Calculated properties

With LDA, we obtain for face-centered cubic elemental tantalum a DOS within ~0.2 eV of E_F of 1.220 states/eV per atom and a mean Fermi velocity ⟨v_F⟩ of 5.739 10⁵ m/s.
With PET-OMAD-S (machine-learned potential), we obtain for ScSbSTe2 (space group Cm) a mean atomic volume of 27.7 Å³/atom.
With PBEsol, we obtain for Cd4SeSTe2 (space group Pm) a bulk modulus B of 47 GPa.
With PBE, we obtain for β-carborundum (-2% equibiaxial strain in (001)) an energy relative to the unstrained structure of 11.65 meV atom⁻¹ and a half-trace of the in-plane stress tensor (compression negative) of -9.131 GPa.
Calculations on SrPbO2 (space group Pma2) with r2SCAN yield an effective mass of electrons of 0.26 m0.
Calculations on AuCu2 (space group P-3m1) with LAK yield a DOS within ~0.2 eV of E_F of 0.277 states/eV per atom and a mean Fermi velocity ⟨v_F⟩ of 11.47 10⁵ m/s.
Calculations on AlBNAs (space group P-6m2) with PBE+D3(BJ) yield an effective mass of electrons of 0.15 m0.
Calculations on CrFeBP (space group Pmn2_1) with PBE yield a ΔH_f of -0.22 eV per atom.
Calculations on Sb4Se3S3 (space group Pmn2_1) (-0.8% equibiaxial strain in (010)) with PBE0@PBE yield a calculated E_g^dir of 1.974 eV. Experiment gives Sb4Se3S3 (alloy, Pnma) a band gap of 1.33 eV (nanostructure, optical absorption).
With HSE06, we obtain for Ti2Si3C5 (space group P3m1) (+0.5% uniaxial deformation along [0001]) a calculated E_g^dir of 2.067 eV.
Calculations on Ag2PdPbO4 (space group I-4m2) (at 1.5 GPa) with PBEsol yield a relative volume variation of -1.619 %.
Calculations on Sn3S5Se (space group P3m1) with GLLB-SC yield a calculated band-gap energy of 1.55 eV.
Calculations on Sr2HfNbO6 (space group P4/mmm) with SevenNet-l3i5 (machine-learned potential) yield a bulk modulus B of 165 GPa.
Calculations on HfTi4Nb2N7 (space group R3m) with PBE yield a DOS within ~0.4 eV of E_F of 0.414 states/eV per atom.
With GW (G₀W₀@LDA), we obtain for Al2PSb (space group P-4m2) a calculated E_g^dir of 1.050 eV.
Calculations on HfWO5 (space group C2) with SCAN yield a calculated band-gap energy of 2.71 eV.
With rVV10, we obtain for CoNi2Si6 (space group P-3m1) ([1-100]–[0001] shear strain: +4.5%) a DOS within ~0.2 eV of E_F of 0.225 states/eV per atom.
Calculations on hcp elemental iron (+3% uniaxial deformation along [11-20]) with r2SCAN (remark: doubtful) yield a DOS within ~0.2 eV of E_F of 1.219 states/eV per atom and a mean Fermi velocity ⟨v_F⟩ of 3.615 10⁵ m/s.
Calculations on Mg3HgS2Se2 (space group Cm) with PET-OMat-S (machine-learned potential) yield a ΔH_f of -1.04 eV per atom.
With PBEsol, we obtain for PbCaHf2O6 (space group P4/mmm) (6 GPa) a lattice parameter a of 5.717 Å, a unit cell dimension c of 4.041 Å, a D_calc of 8.803 g/cm³, an average distance from each atom to its closest neighbor of 2.185 Å, a min. Ca–1NN distance of 2.826 Å and a maximum distance from Ca to its first-shell neighbors of 2.859 Å.
Calculations on FePt2 (space group P-3m1) (lattice fixed to that of FeCo2) with PW91 yield a total magnetic moment per atom of 0.89 Bohr magnetons per atom.
Calculations on ScInSi2O7 (space group C2) (6 GPa) with PBEsol yield a maximum distance from Sc to its first-shell neighbors of 2.131 Å and a relative volume variation of -3.467 %.
With PBEsol, we obtain for SrHfCu8Ge2 (space group Cmmm) a mean atomic volume of 14.6 Å³/atom.
Calculations on GaSc5N6 (space group P-6m2) with PBEsol (remark: without LO-TO splitting) yield an ω_max(Γ) of 683 1/cm.
With PBEsol, we obtain for rutile GeO2 (space group P42/mnm) (at 7.5 GPa) (remark: without LO-TO splitting) an ω_max(Γ) of 857 1/cm. In experiments on GeO2 (rutile, P42/mnm) at ambient pressure, the highest zone-centre phonon is 870 cm⁻¹ (single crystal, B2g, Raman).
With PBEsol, we obtain for coesite (silicon(IV) oxide) a calculated band-gap energy of 5.59 eV. In experiments on SiO2 (amorphous, fused silica), the band gap is 9.0 eV (298 K).
Calculations on rock-salt vanadium(III) nitride (lattice fixed to that of TiN) with revPBE (remark: doubtful: the cell's symmetry or starting geometry may have kept it from a lower structure) yield a bulk modulus B of 196 GPa. Measurements on VN (Fm-3m) find a bulk modulus of 268 GPa (single crystal, film, Voigt-Reuss-Hill average of measured single-crystal elastic constants).
With MACE-MPA-0+D3(BJ) (machine-learned potential), we obtain for ScIn2GaO6 (space group R3) (-0.8% uniaxial deformation along [11-20]) a mean atomic volume of 11.8 Å³/atom.
With PBEsol, we obtain for SnSiC2 (space group P6_3mc) (lattice fixed to that of PbSiC2) a wavenumber of the lowest-lying optical phonon at the Brillouin zone centre (negative if imaginary) of 82.15 1/cm.
Calculations on LiCdF3 (space group Pm-3m) with SevenNet-0 (machine-learned potential) yield a wavenumber of the lowest-lying optical phonon at the Brillouin zone centre (negative if imaginary) of -209.9 1/cm.
With Tersoff (force field), we obtain for hexagonal gallium mononitride (-0.5% uniaxial deformation along [0001]) an energy relative to the unstrained structure of 0.288 meV atom⁻¹ and an axial stress under uniaxial loading (tensile positive) of -1.611 GPa.
Calculations on cubic perovskite cesium calcium tribromide (space group Pm-3m) with r2SCAN yield a lattice parameter a of 5.712 Å, a D_calc of 3.676 g/cm³, an average distance from each atom to its closest neighbor of 3.093 Å, a min. Br–1NN distance of 2.856 Å and a maximum distance from Br to its first-shell neighbors of 2.856 Å. In experiments on it, a = 5.69 Å. In experiments on CsCaBr3 (Pm-3m), the density is 3.72 g/cm³ (Eu2+-doped).